Simulation summary

According to PBEsol, RbInPH (P6$_3$mc) has a compression modulus of 33 GPa. At the r2SCAN level, YLuSi2O7 (C2) shows a unit-cell edge length a of 6.824 Å, a lattice parameter b of 8.901 Å, a c-axis lattice parameter of 4.727 Å, a crystallographic density D$_x$ of 5.106 g/cm^3, an average nearest-neighbor distance ⟨d$_{NN}$⟩ of 1.735 Å and a cell angle beta (conventional cell) of 101.9 deg. According to M06-2X, GaAlO$_3$ (R3m) (under an applied pressure of 1.5 GPa) has a calculated VBM–CBM gap of 8.10 eV. Measurements on GaAlO3 (alloy, R-3c) find a band gap of 6.45 eV (film, XPS energy-loss onset). According to Stillinger-Weber (force field), ordered ZnSe$_{0.6}$Te$_{0.4}$ (Imm2) has a wavenumber of the lowest-lying optical phonon at the Brillouin zone centre (negative if imaginary) of 61.53 1/cm.